{"formula": "olivine-type ScLiSiO4", "case": "start: r²SCAN", "xc": "GW (G₀W₀@r2SCAN)", "calculated bandgap [eV]": 8.13}
{"formula": "Ta4BTe8", "sg": "Pbam, #55", "xc": "r2SCAN", "calculated bandgap [eV]": 0.00}
{"formula": "TlInS2", "sg": "C2/c", "xc": "HSE06", "calculated bandgap [eV]": 2.15, "expt.": "band gap = 2.23 eV (monoclinic layered, 300 K, optical measurements)"}
{"formula": "Ti4LiK2Si8O24", "sg": "P-1, #2", "xc": "r2SCAN", "calculated bandgap [eV]": 0.56}